formula, symmetry, case, functional, V/N [Å^3/atom], measured
C6Cl4Os2S6, No. 12, at 2 GPa, r2SCAN+rVV10, 23, -
MgCdScN (magnesium cadmium scandium nitride), No. 160, -, GAM, 18, -
BrCN, No. 59, under biaxial strain of +0.8% in the (010) plane, rVV10, 22, -
α-CuGaO2, -, -, DFT-PBEsol, 11, volume = 11.32 Å³/atom (diffraction)